First-principles data

## ZnCN<sub>2</sub> (space group I-42d, #122), [110] axis strained uniaxially by -1.5%
rev-vdW-DF2 results
V/N: 13.2 Å3/atom
lab value: unstrained ZnCN2 (I-42d): volume = 13.16 Å³/atom (293 K, diffraction)